Simulation summary

Calculations on NaCaIrH₆ (space group P4/nmm) (biaxially strained by +1.6% in the (001) plane, cell otherwise fixed) with MS-B86bl yield a mean electron mass of 0.58 m_e.

With GGA-PBEsol, we obtain for Co₂WGe₂ (space group I4/mmm) a lowest optical phonon at the zone centre (negative if imaginary) of 82.11 cm⁻¹.

Calculations on ScInPbI₆ (space group P312) with SevenNet-l3i5 (machine-learned potential) yield a lowest optical phonon at the zone centre (negative if imaginary) of 14.60 cm⁻¹.

With r²SCAN, we obtain for Hf3Co2Li3 (space group P-62m) a density of states within about 0.2 eV of the Fermi level of 0.749 states/eV per atom.

With HSE, we obtain for ZnInGeN₃ (space group Cc) a lattice constant a of 9.945 Å, a lattice constant b of 5.744 Å, a lattice constant c of 5.312 Å, a density of 6.454 g/cm³, a mean distance to the nearest neighbour of 1.920 Å and a β of the conventional cell of 90.08 °.

Calculations on Ca2RhZnO6 (space group C2/m) (at 2.5 GPa) with GGA-PBEsol yield a net moment of 0.26 μB/atom.

With r²SCAN, we obtain for Cd₆S₂SeTe₃ (space group P3m1) (+1% axial strain in the [0001] direction) an energy relative to the unstrained cell of 0.498 meV/atom and a uniaxial stress, positive in tension of 0.597 GPa.

With r²SCAN, we obtain for Y₃IrAl₃SnGe (space group P-6) (+1.5% axial strain in the [11-20] direction) a lattice constant c of 4.246 Å, a density of 6.450 g/cm³, a mean distance to the nearest neighbour of 2.771 Å, a shortest distance from Ge to its first shell of neighbours of 2.814 Å, a longest distance from Ge to its first shell of neighbours of 2.997 Å and a mean transverse strain of -0.336 %.

Calculations on PbZn₃Te₄ (space group I-42m) with GGA-PBEsol yield an elastic constant C44 of -2.33 GPa.

Calculations on Ti2Fe2Rh2GaAl (space group P-4m2) (+2.25% shear strain between [100] and [001]) with HISS yield a calculated band gap of 1.48 eV.

With GGA-PBEsol, we obtain for Fe2In (space group P-3m1) a volume of 14.0 Å³/atom.

With DFT-LDA, we obtain for UCo₂Ni₂In (space group Pm) a density of states within about 0.4 eV of the Fermi level of 1.256 states/eV per atom.

Calculations on FeCo3Cd4 (space group P4/mmm) with SevenNet-l3i5 (machine-learned potential) (remark: doubtful: it relaxed to a cell whose proportions differ from the given one's by over 8%) yield a shear modulus (Hill average) of 32.15 GPa, a Young's modulus (Hill average) of 89.02 GPa, an elastic constant C11 of 151.7 GPa, an elastic constant C12 of 102.5 GPa, an elastic constant C13 of 128.2 GPa and an elastic constant C33 of 150.1 GPa.

Calculations on KPdF₆ (space group R-3m) with vdW-DF3-opt1 yield a density of states within about 0.2 eV of the Fermi level of 1.114 states/eV per atom.

With WC, we obtain for AgCrRh₂ (space group P4/mmm) (in the MgCrRh₂ lattice) a density of states within about 0.2 eV of the Fermi level of 1.117 states/eV per atom, a mean Fermi velocity of 1.955 10⁵ m/s, a spin polarisation near the Fermi level of 50.88 % and a largest spin moment on one atom of 1.625 μB.

With optB88-vdW, we obtain for ScAgZrSe₄ (space group Imma) a calculated band gap of 0.21 eV.

Calculations on Ta₄P₅ (space group I4/m) with SevenNet-l3i5 (machine-learned potential) yield an energy of formation of -0.69 eV/atom.

When K3InF6 (Fd-3) is measured, the volume is 17.36 Å³/atom (diffraction). Calculations on K₃InF₆ (space group I4/m) with GGA-PBEsol yield a volume of 17.8 Å³/atom.

With HSE06@PBE, we obtain for a two-dimensional structure of SnS₂ (strained +3% along both in-plane axes) a calculated smallest direct gap of 2.651 eV.

With HSE06+D3, we obtain for ordered MoS₀.₅Se₁.₅ (space group Cm) a density of 6.562 g/cm³ and a mean distance to the nearest neighbour of 2.466 Å.

With r²SCAN, we obtain for ordered Cs₀.₄Na₀.₆Br (space group C2/m) (in the Rb₂Na₃Br₅ lattice) a mean distance to the nearest neighbour of 2.978 Å and a mean distance from the Cs site to its 7 nearest neighbours of 3.548 Å.

Calculations on Lu₄CS₃ (space group Cmmm) with SevenNet-0 (machine-learned potential) yield a volume of 18.7 Å³/atom.

Calculations on PbCd₃S₄ (space group Pm) (biaxially strained by +2.25% in the (001) plane) with PET-OMat-S+D3(BJ) (machine-learned potential) yield a volume of 26.9 Å³/atom.

With HSE06+D3(BJ), we obtain for C₁₆H₁₆N₂S₄ (space group P-1) a calculated band gap of 2.90 eV.

With GW (G0W0 from r2SCAN), we obtain for ordered SnSe₀.₅Te₀.₅ (space group Pmn2₁) a calculated band gap of 0.77 eV.

With rev-vdW-DF2, we obtain for LaH₂Br (space group R-3m) (+1.5% [11-20]/[0001] shear strain) a mean electron mass of 2.82 m_e.

Calculations on Pd5Ga (space group Pmmn) with HSE yield an energy of formation of -0.44 eV/atom.

With r2SCAN+D3(BJ), we obtain for BiSb₂Te₃ (space group P-3m1) a volume of 32.9 Å³/atom.

With r²SCAN, we obtain for AgZnBi (space group C2/m) (biaxially strained by +1.2% in the (010) plane) a longest distance from Bi to its first shell of neighbours of 3.923 Å and a strain normal to the (010) plane of -0.893 %.

Calculations on Ba₃In₂O₆ (space group I4/mmm) with GGA-PBEsol yield an onset of strong absorption (10 per μm) of 3.490 eV, a refractive index at 589 nm of 2.161, an extinction coefficient at 589 nm of 0.181, a refractive index at 193 nm of 2.188 and an extinction coefficient at 193 nm of 1.224.

With DFT-LDA, we obtain for Sr₂LaInTe₄ (space group P2/m) (remark: doubtful: it includes the strain energy of another functional's geometry) an energy of formation of -1.32 eV/atom.

With PET-OMat-S (machine-learned potential), we obtain for TiNbCu₄Al₂ (space group P4/mmm) (biaxially strained by +2% in the (001) plane) an energy relative to the unstrained cell of 4.147 meV/atom and a mean in-plane stress, positive in tension of 2.380 GPa.